Computed values

When YIn2Cu3O6 [C2/m, #12] is calculated with r2SCAN+rVV10, the calculated smallest direct gap is 1.377 eV. We ran GFN1-xTB (tight binding) on AlB5N6 [Amm2] (remark: doubtful: it relaxed to a cell whose proportions differ from the given one's by over 8%) and found that its calculated smallest direct gap is 1.786 eV. We ran r2SCAN on cubic potassium antimonide [Fm-3m, #225] (at 4 GPa) and found that its calculated smallest direct gap is 2.198 eV. As measured, K3Sb (cubic, Fm-3m) has a band gap of 1.4 eV (p-type photocathode). When a sheet of Mo2S3Se (+1% biaxial strain in its plane) is calculated with GLLB-SC, the calculated smallest direct gap is 2.231 eV. When lutetium niobate (LuNbO4) [P-4m2, #115] (at 5 GPa) is calculated with GW (G₀W₀@PBE) (remark: doubtful: the step to a band edge, which was taken from another method's bands, may not hold here), the calculated smallest direct gap is 1.475 eV. When ordered Ga0.75Al0.25N [P3m1, #156] (strained +2.4% in shear between [0001] and [1-100]) is calculated with PBE0@PBE, the calculated smallest direct gap is 4.119 eV. When Ga0.75Al0.25N (alloy, P63mc) is measured, the band gap is 3.95 eV (film, 106 nm, 300 K, spectroscopic ellipsometry). We ran GW (G₀W₀@PBE) on Li2GeTeO6 [R3, #146] and found that its calculated smallest direct gap is 3.518 eV. Experiment gives it a band gap of 4.65 eV (powder, diffuse reflectance). We ran PBE0@PBE on ordered Si0.5Ge0.5 [R-3m, #166] (under biaxial strain of -1.5% in the (11-20) plane, other dimensions fixed) and found that its calculated smallest direct gap is 2.107 eV. When a nanosheet of GeSb2Se4 is calculated with HSE03, the calculated smallest direct gap is 0.544 eV. When ordered AlSe0.5S0.5 [R3m, #160] is calculated with GW (G₀W₀@PBEsol), the calculated smallest direct gap is 3.355 eV. We ran HSE06@PBE on a sheet of Hf2SSe3 (+6% biaxial strain in its plane) and found that its calculated smallest direct gap is 2.265 eV. When ordered Sn0.5Si0.5O2 [F-43m, #216] (using the TiSiO4 cell parameters) is calculated with HSE06, the calculated smallest direct gap is 5.520 eV. We ran HSE06@PBE on Hf3Si3N8 [R3] and found that its calculated smallest direct gap is 4.127 eV. We ran HSE06@PBE on ordered Ga0.6Al0.4As0.4Sb0.6 [Imm2, #44] (strained +5.4% in shear between [001] and [010]) and found that its calculated smallest direct gap is 0.763 eV. When Mg2HfGeO6 [R3, #146] is calculated with PBE, the calculated smallest direct gap is 3.849 eV. We ran LDA on alpha-cristobalite germanium oxide and found that its calculated smallest direct gap is 3.358 eV. As measured, GeO2 (rutile, P42/mnm) has a band gap of 4.68 eV. We ran HSE06@PBE on ordered In0.5Al0.125Ga0.375P0.75As0.25 [Pm, #6] ((001) plane strained biaxially by -0.8%) and found that its calculated smallest direct gap is 0.856 eV. We ran PBEsol on a nanosheet of AuHO2 and found that its calculated smallest direct gap is 1.744 eV. We ran GW (G₀W₀@PBE) on w-boron nitride [P63mc, #186] (+1% axial strain in the [0001] direction) and found that its calculated smallest direct gap is 10.25 eV. As measured, BN (hexagonal (layered), P63/mmc) has a smallest direct gap of 6.42 eV (film, 300 K, photocurrent excitation spectroscopy). When Cd5ZnTe6 [P3m1, #156] is calculated with PBE0@PBE, the calculated smallest direct gap is 2.284 eV. When CsPbCl2Br perovskite [P4/mmm, #123] (-2% axial strain in the [100] direction) is calculated with LDA, the calculated smallest direct gap is 1.347 eV. As measured, unstrained CsPbCl2Br (alloy, Pnma) has a band gap of 2.88 eV. We ran PBE0 on AgCu7O4 [C2/m, #12] and found that its calculated smallest direct gap is 2.615 eV. When SnGeSiN4 [Pm] (+2% biaxial strain in the (001) plane, other dimensions held) is calculated with HSE06@PBE, the calculated smallest direct gap is 2.536 eV. We ran revPBE on Mg2Cd3ZnTe6 [C222] (+0.5% uniaxial strain along [100]) and found that its calculated smallest direct gap is 1.377 eV. When Na2HCl [R-3m] (-2.4% biaxial strain in the (0001) plane) is calculated with PBE0@PBE, the calculated smallest direct gap is 6.060 eV. We ran HSE06@PBE on CdSnO2 [P4mm] and found that its calculated smallest direct gap is 1.446 eV. We ran PBE0@PBE on zinc silicon nitride (ZnSiN2) [R-3m, #166] and found that its calculated smallest direct gap is 4.847 eV. When lonsdaleite silicon is calculated with r2SCAN, the calculated smallest direct gap is 1.137 eV. Experimentally, Si (diamond, Fd-3m) has a smallest direct gap of 3.4 eV (approximate). We ran HSE06@PBE on farringtonite Mg3P2O8 [P21/c] and found that its calculated smallest direct gap is 6.945 eV. When a nanosheet of bismuth trisulfide (Bi2S3) is calculated with PBE0@PBE, the calculated smallest direct gap is 2.658 eV. When MgSn5O6 [P4mm, #99] is calculated with PBE0@PBE, the calculated smallest direct gap is 2.652 eV. We ran LDA (VWN) on α-MgCl2 [R-3m] and found that its calculated smallest direct gap is 5.199 eV. Experiment gives MgCl2 (R-3m) a band gap of 9.2 eV.